{"compound": "β-Ge3N4", "space_group": "P63/m", "system": "+1.2% uniaxial strain along [1-100]", "method": "PBEsol", "volume [Å³/atom]": 12.4}
{"compound": "Cu2GaAlO4", "space_group": "C2/m", "method": "LDA", "volume [Å³/atom]": 10.2}
{"compound": "ordered Si₀.₅Ge₀.₂₅Sn₀.₂₅", "space_group": "P3m1, no. 156", "method": "PBE", "volume [Å³/atom]": 24.9}
{"compound": "ordered HgSe₀.₂Te₀.₈", "space_group": "R3m, no. 160", "method": "MACE-MPA-0 (machine-learned potential)", "volume [Å³/atom]": 35.9}
{"compound": "InAl₃P₂As₂", "space_group": "R3m, no. 160", "system": "-2.25% biaxial strain in the (0001) plane", "method": "GFN1-xTB (tight binding)", "volume [Å³/atom]": 22.0}
{"compound": "CoCu₃", "space_group": "Fm3̄m, no. 225", "method": "EAM (force field)", "volume [Å³/atom]": 12.2}
{"compound": "ordered Ga₀.₅Al₀.₅Sb", "space_group": "Cm, no. 8", "system": "-1% biaxial strain in the (001) plane", "method": "PBE", "volume [Å³/atom]": 23.6}
{"compound": "NbN", "space_group": "Fm-3m", "system": "at 8 GPa", "method": "PBE", "volume [Å³/atom]": 10.5, "experimental value": "NbN (Fm-3m) at ambient pressure: volume 10.52 Å³/atom (diffraction)"}
{"compound": "PbCO3", "space_group": "R3m", "method": "PBEsol", "volume [Å³/atom]": 13.0, "experimental value": "PbCO3 (Pnma): volume 13.50 Å³/atom (diffraction)"}
{"compound": "ilmenite-type magnesium metastannate", "method": "PBE+D3(BJ)", "volume [Å³/atom]": 11.7}
{"compound": "yttrium monoaluminate (YAlO₃)", "space_group": "C2/m, no. 12", "method": "PBE", "volume [Å³/atom]": 12.1, "experimental value": "YAlO3 (P63/mmc): volume 12.34 Å³/atom (diffraction)"}
{"compound": "CuZn₅O₆", "space_group": "P31m, no. 157", "method": "PBE", "volume [Å³/atom]": 12.4}
{"compound": "NaAgClBr", "space_group": "R3m, no. 160", "system": "+0.75% biaxial strain in the (0001) plane", "method": "RPBE", "volume [Å³/atom]": 26.7}
{"compound": "Mn₂CrO₄", "space_group": "C2/c, no. 15", "method": "PBEsol", "volume [Å³/atom]": 10.5}
{"compound": "Ca3Ag3As2P", "space_group": "P-6", "method": "PET-OMat-S+D3(BJ) (machine-learned potential)", "volume [Å³/atom]": 20.2}
{"compound": "HfZr2TiN4", "space_group": "Cmmm", "method": "PBE", "volume [Å³/atom]": 11.5}
{"compound": "YPtBi", "space_group": "F-43m", "method": "PET-OMat-S (machine-learned potential)", "volume [Å³/atom]": 25.6}
{"compound": "MgCdZnO₃", "space_group": "Cm, no. 8", "method": "PBEsol", "volume [Å³/atom]": 13.2}
{"compound": "WMoCo6", "space_group": "P-6m2", "system": "at 20 GPa", "method": "PBE", "volume [Å³/atom]": 10.8}
{"compound": "NbMo", "space_group": "Cmmm, no. 65", "method": "RPBE", "volume [Å³/atom]": 17.1}
{"compound": "TaTiRe2", "space_group": "P2/m", "system": "-1.5% biaxial strain in the (001) plane", "method": "PBEsol", "volume [Å³/atom]": 15.2}
{"compound": "GeBi2S2Te2", "space_group": "I-4m2", "system": "at 8 GPa", "method": "r2SCAN+rVV10", "volume [Å³/atom]": 26.1}
{"compound": "half-Heusler DyPtBi", "system": "+1% biaxial strain in the (001) plane", "method": "PBE", "volume [Å³/atom]": 26.2}
{"compound": "NdZn2Si2", "space_group": "I4/mmm", "system": "at 4 GPa", "method": "PBEsol", "volume [Å³/atom]": 16.6}
{"compound": "Li₂FeCoP₂", "space_group": "P4̄m2, no. 115", "system": "-0.5% biaxial strain in the (001) plane", "method": "CHGNet 0.3.0 (machine-learned potential)", "volume [Å³/atom]": 12.8}
{"compound": "ScInN2", "space_group": "P4/mmm", "method": "LAK", "volume [Å³/atom]": 12.4}
{"compound": "Fe₃Co₃Mg₂C₂", "space_group": "P4mm, no. 99", "system": "-0.5% uniaxial strain along [110]", "method": "SevenNet-0 (machine-learned potential)", "volume [Å³/atom]": 10.9}
{"compound": "omega-titanium", "system": "at 8 GPa", "method": "rev-vdW-DF2", "volume [Å³/atom]": 15.8, "experimental value": "Ti (P63/mmc) at ambient pressure: volume 17.66 Å³/atom (diffraction)"}
{"compound": "ZrTaGe₂", "space_group": "Pmm2, no. 25", "system": "at 10 GPa", "method": "LDA", "volume [Å³/atom]": 16.3}
{"compound": "NbHf7Si8", "space_group": "Pmmm", "method": "PET-OMAD-S (machine-learned potential)", "volume [Å³/atom]": 17.0}
{"compound": "rock-salt barium monoselenide", "system": "-0.75% biaxial strain in the (001) plane", "method": "PBE+D3(BJ)", "volume [Å³/atom]": 35.4, "experimental value": "unstrained BaSe (Fm-3m): volume 35.94 Å³/atom (diffraction)"}
{"compound": "MgGeO3", "space_group": "P4mm", "method": "PBE+D3(BJ)", "volume [Å³/atom]": 11.4, "experimental value": "MgGeO3 (C2/c): volume 10.88 Å³/atom (293 K, diffraction)"}